* ordered Hf₀.₅Zr₀.₅Fe₂ (P6̄m2): PET-OMat-S (machine-learned potential) formation energy -0.3 eV/atom
* Al₆GaBP₈ (F4̄3m): PBEsol Vickers hardness (empirical estimate) 7.817 GPa, longitudinal speed of sound in a polycrystal 7.782 km/s, transverse speed of sound in a polycrystal 4.420 km/s, elastic Debye temperature 546.4 K
* CsBe₂BO₃F₂ (R32), Cl substituting for O, 1 out of 12: r²SCAN+D3(BJ) net spin moment of the cell 1 μB, largest spin moment on one atom 0.141 μB
* VReB₄ (P6̄m2), (112̄0) facet, 5.7 Å thick film: PBEsol density of states within about 0.2 eV of the Fermi level 0.560 states/eV per atom
* Ga3AsSb2 (P3m1), Zn substituting for Ga (next to 4 Sb), 1 in 12: SevenNet-l3i5 (machine-learned potential) substitution energy 0.0 eV
* NbMo₂ (Fmmm), (100) facet, 6.3 Å thick film: LDA work function 4.1 eV
* LuInO₃ (C2/m), (100) facet, 5.8 Å thick film: PBE mean distance to the nearest neighbour 2.148 Å, distance between the film's outermost nuclei 4.395 Å, shortest distance between two atoms 2.146 Å
* ordered BiSbSe₁.₅Te₁.₅ (Cm): PET-MAD-S 1.6 (machine-learned potential) volume 33 Å³/atom
* Tl₃Cl₂I (P6̄m2), neutral vacancy on the I sublattice, 24 atoms per supercell: HSE06 (remark: doubtful) net spin moment of the cell 0.500 μB, largest spin moment on one atom 0.017 μB
* RbBe2BO3F2 (R32), neutral Be vacancy, 36-atom cell: PW91 net spin moment of the cell 2 μB, largest spin moment on one atom 0.234 μB
* rutile hafnium oxide (P4₂/mnm): PBE lattice constant a 4.881 Å, lattice constant c 3.238 Å
* ordered Ge₀.₈Si₀.₂ (C2/m), (100) facet, 5.8 Å slab, dangling bonds saturated with H: WC electron affinity 3.3 eV
* CrTiN₂ (R3̄m), W substituting for Ti, 1 out of 7: LDA density of states within about 0.4 eV of the Fermi level 0.579 states/eV per atom, spin polarisation near the Fermi level 9.50 %, net spin moment of the cell 13.28 μB, largest spin moment on one atom 2.055 μB
* Al4N3P (Pm), Si substituting for N (site 1 of 3), under +1.5% of biaxial strain in the (001) plane (on the ordered crystal's own axes), 1 in 12: PBE+D3(BJ) (remark: doubtful: it includes the strain energy of another functional's geometry) substitution energy 5.2 eV
* magnesium metasilicate (C2/m): PBEsol volume 10 Å³/atom; vs experiment: MgSiO3 (Pbca): volume 10.41 Å³/atom (diffraction)
* chalcopyrite MgSiAs2 (I-42d), neutral Si-on-As antisite, 32-atom cell, from the pure elements: PBEsol formation energy 1.7 eV
* RhCoPt₂ (C2/m), (010) facet, 6.7 Å thick film: PBEsol density of states within about 0.2 eV of the Fermi level 1.568 states/eV per atom, spin polarisation near the Fermi level -21.39 %, largest spin moment on one atom 2.060 μB
* TaNb3AsP3 (Cm), (010) surface, 6.7 Å film: r²SCAN density of states within about 0.2 eV of the Fermi level 0.535 states/eV per atom
* MnFe₃ (R3̄m), (112̄0) facet, 6.0 Å thick film: MEAM (force field) surface energy 2.1 J/m2
* TiV₃Al₂C₂ (P3m1), Ga substituting for Al (next to 6 Al and 6 V), 1 out of 8: r²SCAN+SOC density of states within about 0.4 eV of the Fermi level 0.489 states/eV per atom
* ZrTi₂N₃ (P3̄m1), (101̄0) facet, 8.0 Å thick film: PBE density of states within about 0.2 eV of the Fermi level 0.539 states/eV per atom
* In₄NPAs₂ (Cm), (010) facet, 10.3 Å thick film: PBE electron affinity 4.5 eV
* paratellurite (tellurium dioxide), neutral vacancy on the O sublattice, in the tellurium-rich limit, using a cell of 24 atoms: SevenNet-l3i5 (machine-learned potential) formation energy 1.0 eV
* diaspore (HAlO₂), (010) facet, 4.3 Å thick film: PBEsol distance between the film's outermost nuclei 5.014 Å, shortest distance between two atoms 0.985 Å
* SnGeSi (P3m1), Al substituting for Ge (next to 3 Ge and 1 Si), 1 out of 12: r²SCAN (remark: doubtful) net spin moment of the cell 0.008 μB, largest spin moment on one atom 0.000 μB
* ordered Ta₀.₅Nb₀.₅C (P4/mmm): revPBE volume 11 Å³/atom
* MoSSe (P-6m2), P substituting for S, 12.5% P: TPSS calculated widest gap near the Fermi level 0.397 eV, calculated gap between filled and empty levels 0.000 eV; vs experiment: MoSSe (P3m1): band gap 1.96 eV (film, 1 layer, 13 K, scanning tunnelling spectroscopy)
* Cd₂ZnTe₃ (Cmc2₁), (110) facet, 8.8 Å thick film: RPBE electron affinity 3.4 eV
* BePdF6 (R-3): PBE+U calculated widest gap near the Fermi level 1.407 eV, calculated gap between filled and empty levels 1.407 eV
* Hf₄Al₂CN (P3̄m1), neutral vacancy on the Hf sublattice (next to 3 N), 32-atom cell, chemical potentials of the pure elements: rev-vdW-DF2 (remark: doubtful: it includes the strain energy of another functional's geometry) formation energy 3.3 eV
* arsenic telluride, sheet: LAK ionization energy 4.7 eV
* ordered Ge₀.₂Si₀.₈ (Imma), neutral Si-on-Ge antisite, in the germanium-rich limit, using a cell of 30 atoms: PBE formation energy -0.1 eV